- Y3CF5 (P-62m), at 4 GPa: DFT-PBEsol theoretical E_g (direct) 1.123 eV
- CuSnO2 (P4mm, #99): r2SCAN+D3(BJ) (remark: doubtful: it relaxed to a cell whose proportions differ from the given one's by over 8%) electronic DOS g(E_F) 0.224 states/eV per atom, Fermi velocity averaged over the Fermi surface 5.335 10⁵ m/s
- lithium hexafluoroarsenate (R-3, #148): DFT-HSE06 theoretical E_g (direct) 7.561 eV
- Fe2CoNi (P-6m2): EAM (force field) (remark: without LO-TO splitting) highest Γ-point phonon frequency 292 cm-1
- KTlTe (Pnma): DFT-PBEsol (remark: without LO-TO splitting) highest Γ-point phonon frequency 130 cm-1
- KLaSn2O6 (P4/mmm), +1.6% biaxial strain in the (001) plane: DFT-r2SCAN lattice parameter a 4.120 Å, c-axis lattice parameter 8.092 Å, ρ 6.184 g/cc, average nearest-neighbour interatomic distance 2.198 Å, min. Sn–1NN distance 1.998 Å, longest Sn bond length in the first coordination shell 2.079 Å
- ditantalum nitride (P63/mmc, #194), fixed Re2N cell: LAK density of states within about 0.2 eV of the Fermi energy 0.387 states/eV per atom
- perovskite-type Rh3LaB, +2.25% [001] uniaxial strain: DFT-r2SCAN (remark: without LO-TO splitting) highest Γ-point phonon frequency 467 cm-1
- wurtzite gallium nitride: DFT-r2SCAN G_VRH 115.6 GPa, polycrystalline Young's modulus (Hill) 290.6 GPa, second-order elastic constant C11 378.9 GPa, second-order elastic constant C12 142.6 GPa, second-order elastic constant C13 92.91 GPa; vs experimental value: shear modulus 121 GPa (wurtzite, single crystal, indentation), Young's modulus 308 GPa (single crystal), C11 390 GPa (wurtzite), C12 145 GPa (single crystal, 300 K), C13 106 GPa (single crystal, 300 K)
- zinc-blende boron arsenide: WC hole effective mass m_h* harmonically averaged over directions 0.229 m_e
- NiCoFe14 (Cmmm, #65): MACE-MPA-0 (machine-learned potential) (remark: without LO-TO splitting) highest Γ-point phonon frequency 265 cm-1
- SnSiO4 (P21/c, #14), +1% [100] uniaxial strain: DFT (LDA) mean atomic volume 9.7 A^3/atom